{"compound": "monoclinic La4RuSi5O18", "space_group": "Pm", "method": "r2SCAN", "V/N [Å^3/atom]": 14.4}
{"compound": "2H-NbS2", "space_group": "P63/mmc", "system": "no spin", "method": "r²SCAN+D4", "V/N [Å^3/atom]": 19.6}
{"compound": "monoclinic InSbSe", "space_group": "C2/m", "method": "r²SCAN+rVV10", "V/N [Å^3/atom]": 31.5}
{"compound": "Al4B6O15", "space_group": "R3", "method": "r²SCAN+rVV10", "V/N [Å^3/atom]": 9.7}
{"compound": "monoclinic La6Pt2N", "space_group": "P2_1/c", "method": "r2SCAN", "V/N [Å^3/atom]": 28.5}
{"compound": "tetragonal Ta2Te", "space_group": "P4/nmm", "method": "LDA", "V/N [Å^3/atom]": 20.6}
{"compound": "orthorhombic BaYCuS3", "space_group": "Cmcm", "method": "HSE06", "V/N [Å^3/atom]": 23.2}
{"compound": "CuZn2GaSe4", "space_group": "I-4", "method": "HSE06", "V/N [Å^3/atom]": 22.6}
{"compound": "monoclinic CuAlTeS", "space_group": "Cc", "method": "r2SCAN", "V/N [Å^3/atom]": 22.5}
{"compound": "triclinic Ta7Al14C18", "space_group": "P1", "system": "without spin polarization", "method": "r2SCAN", "V/N [Å^3/atom]": 11.2}
{"compound": "Ca2RuO4", "space_group": "P21/c", "method": "r2SCAN", "V/N [Å^3/atom]": 12.6, "lab value": "Ca2RuO4 (Pbca): volume 12.69 Å³/atom (diffraction)"}
{"compound": "La2MgNiO6", "space_group": "R-3", "method": "r²SCAN+U", "V/N [Å^3/atom]": 11.4}
{"compound": "ErCu3Se3", "space_group": "P-31m", "method": "r2SCAN", "V/N [Å^3/atom]": 19.4}
{"compound": "tetragonal FeNi8", "space_group": "I4/mmm", "method": "r2SCAN", "V/N [Å^3/atom]": 10.6}
{"compound": "rhombohedral In2(CN2)3", "space_group": "R-3c", "method": "HSE06", "V/N [Å^3/atom]": 14.2}
{"compound": "monoclinic Sr7Cu8MgO16", "space_group": "C2/m", "method": "r²SCAN+U", "V/N [Å^3/atom]": 12.8}
{"compound": "tetragonal Sr4Sn3O10", "space_group": "I4/mmm", "method": "r2SCAN", "V/N [Å^3/atom]": 14.0}
{"compound": "TaRhSn", "space_group": "F-43m", "method": "r2SCAN", "V/N [Å^3/atom]": 19.4}
{"compound": "tetragonal TaNb2Be2", "space_group": "P4/mbm", "method": "r2SCAN", "V/N [Å^3/atom]": 14.2}
{"compound": "telluropalladinite (Pd9Te4)", "method": "r2SCAN", "V/N [Å^3/atom]": 18.2, "lab value": "volume 17.66 Å³/atom (diffraction)"}
{"compound": "monoclinic La2Pt4B", "space_group": "P2_1/m", "method": "r2SCAN", "V/N [Å^3/atom]": 20.3}
{"compound": "double perovskite barium indium tantalate", "method": "r²SCAN+rVV10", "V/N [Å^3/atom]": 14.2}
{"compound": "triclinic CuCd16Sn15As24P8", "space_group": "P1", "method": "r²SCAN+rVV10", "V/N [Å^3/atom]": 26.9}
{"compound": "tetragonal chromium tantalate", "space_group": "I4_1md", "method": "r2SCAN", "V/N [Å^3/atom]": 10.9}
{"compound": "monoclinic Ag3BiSe4", "space_group": "Cm", "method": "r²SCAN+rVV10", "V/N [Å^3/atom]": 23.6}
{"compound": "triclinic Sn3WO6", "space_group": "P-1", "method": "HSE06", "V/N [Å^3/atom]": 16.3}
{"compound": "rhombohedral KInO2", "space_group": "R-3m", "method": "r2SCAN", "V/N [Å^3/atom]": 14.5}
{"compound": "tetragonal Mg3ZnGa8Sn4N16", "space_group": "I-4m2", "method": "r²SCANh", "V/N [Å^3/atom]": 12.4}
{"compound": "orthorhombic NaLa(CO3)2", "space_group": "Pmc2_1", "method": "r²SCAN+rVV10", "V/N [Å^3/atom]": 11.8}
{"compound": "orthorhombic barium metatantalate", "space_group": "Pbam", "method": "r2SCAN", "V/N [Å^3/atom]": 13.9}
{"compound": "Y3CuO6", "space_group": "P-1", "method": "r²SCAN+U", "V/N [Å^3/atom]": 12.9}
{"compound": "CaMg3Zn12Te16", "space_group": "I-4m2", "method": "HSEsol", "V/N [Å^3/atom]": 29.7}